Simulation summary

Crystal & Symmetry & System & Theory & Remark & Result & observed \\
\hline
Pd-Cu-Au-In compound Pd$_{6}$CuAuIn$_{2}$ & P-1 & 2 + 2 superlattice & r2SCAN & - & electronic density of states near the Fermi level (within about 0.4 eV) 0.380 states/eV per atom & - \\
USbTe & P4/nmm & - & TM & - & electronic density of states near the Fermi level (within about 0.4 eV) 1.157 states/eV per atom; spin polarization near E$_{F}$ 79.30 %; largest single-site spin moment (m$_{max}$) 2.483 μ_B & ordered moment 1.93 μB (tetragonal P4/nmm, single crystal, for U, magnetization) \\
Ni-Pd-Cd compound Ni$_{3}$Pd$_{3}$Cd$_{2}$ & P-6m2 & 1 + 1 superlattice & HSE03 & - & electronic density of states near the Fermi level (within about 0.4 eV) 0.252 states/eV per atom; spin polarization near E$_{F}$ -7.40 %; largest single-site spin moment (m$_{max}$) 0.995 μ_B & - \\
Ba-Rh-Pb compound BaRh$_{3}$Pb$_{2}$ & P6/mmm & - & HISS & - & electronic density of states near the Fermi level (within about 0.4 eV) 0.292 states/eV per atom & - \\
NbWB4 & R3m & 1 + 1 superlattice & r2SCAN & - & electronic density of states near the Fermi level (within about 0.4 eV) 0.231 states/eV per atom & - \\
Ba-La-Co compound BaLa$_{2}$Co & R3m & - & HISS & - & electronic density of states near the Fermi level (within about 0.4 eV) 0.835 states/eV per atom & - \\
Cu-Ni compound CuNi & P-6m2 & 3 + 3 superlattice & r2SCAN & - & electronic density of states near the Fermi level (within about 0.4 eV) 0.857 states/eV per atom; spin polarization near E$_{F}$ -63.81 %; largest single-site spin moment (m$_{max}$) 0.783 μ_B & - \\
Pd-Ag-Ga compound Pd$_{2}$AgGa & P4/mmm & - & WC & - & electronic density of states near the Fermi level (within about 0.4 eV) 0.297 states/eV per atom & - \\
chromium manganese phosphide CrMnP$_{2}$ & Pmn2$_{1}$ & - & PBEsol & - & electronic density of states near the Fermi level (within about 0.4 eV) 0.910 states/eV per atom; spin polarization near E$_{F}$ 6.82 %; largest single-site spin moment (m$_{max}$) 0.653 μ_B & - \\
Sc4Au2TlCd & P4/mmm & 2 + 2 superlattice & WC & - & electronic density of states near the Fermi level (within about 0.4 eV) 0.912 states/eV per atom & - \\
palladium copper telluride PdCuTe$_{4}$ & P2/m & - & HSE06 & - & electronic density of states near the Fermi level (within about 0.4 eV) 0.419 states/eV per atom & - \\
Pt$_{2}$Pd$_{2}$Ni$_{2}$AlGa & Pmmm & 2 + 2 superlattice & HISS & doubtful: the k-mesh, or the interpolation on it, may be too coarse & electronic density of states near the Fermi level (within about 0.4 eV) 0.186 states/eV per atom; spin polarization near E$_{F}$ -7.41 % & - \\
Zr-Cd-In compound Zr$_{6}$CdIn & Pm-3 & 1 + 1 superlattice & HSE06 & doubtful: the average over energy may be far from the value at the Fermi level itself, and can even change the other way & electronic density of states near the Fermi level (within about 0.4 eV) 0.626 states/eV per atom & - \\
Ba-Sr-Ni-Sn compound BaSrNi$_{2}$Sn$_{2}$ & Cm & 1 + 1 superlattice & LDA & - & electronic density of states near the Fermi level (within about 0.4 eV) 0.587 states/eV per atom & - \\
LuSe & P63/mmc & - & PBEsol & - & electronic density of states near the Fermi level (within about 0.4 eV) 0.340 states/eV per atom & - \\
tantalum titanium silicide TaTiSi$_{2}$ & Pmc2$_{1}$ & 2 + 2 superlattice & LDA & - & electronic density of states near the Fermi level (within about 0.4 eV) 0.521 states/eV per atom & - \\